Computed values

| compound | symmetry | system | theory | remark | result | observed |
|---|---|---|---|---|---|---|
| wolframite-type MgWO4 | - | on the r2SCAN structure | DD-RSH-CAM with spin-orbit coupling | - | computed band gap 6.2 eV | band gap 4.06 eV (wolframite, monoclinic) |
| monoclinic K2Sn2S5 | C2/c | - | revPBE | - | enthalpy of formation -0.7 eV per atom | - |
| orthorhombic Cd4P2I3 | Pbca | - | PBEsol | - | enthalpy of formation -0.3 eV per atom | - |
| monoclinic Bi3O4Cl | C2/c | - | PBEsol | - | enthalpy of formation -1.3 eV per atom | - |
| monoclinic Rb2Zn3(SeO3)4 | P2_1/c | - | PBE | - | computed E_g^dir 4.15 eV | - |
| orthopyroxene MnGeO3 | - | - | PBE+D3 | D3 may have made this false | enthalpy of formation -1.6 eV per atom | - |
| rhombohedral perovskite LaAlO3 | - | - | B3LYP | - | K_0 189 GPa | bulk modulus 195.8 GPa (average of Carpenter et al.'s measured elastic constants) |
| monoclinic NbSe3 | P2_1/m | - | rVV10, Reuss's bound, as under hydrostatic pressure | - | K_0 42 GPa | - |